C5H14AsF3O2P2 (P-1): theory against experiment

### Volume
| source | value | notes |
|---|---|---|
| r2SCAN+rVV10 | 9.39 Å³/atom | calculated |
| lab | 9.89 Å³/atom | 120 K, diffraction |